First-principles data

CdSb-type zinc monoantimonide, uniaxial [100] strain of -1% by MACE-MPA-0+D3(BJ) (machine-learned potential) -> mean atomic volume 24.2 Å^3/atom [measured: unstrained ZnSb (Pbca): volume 24.41 Å³/atom (diffraction)]
MnIrGa<sub>2</sub> in No. 123, uniaxial [100] strain of -1% by PET-OMat-S (machine-learned potential) -> mean atomic volume 14.1 Å^3/atom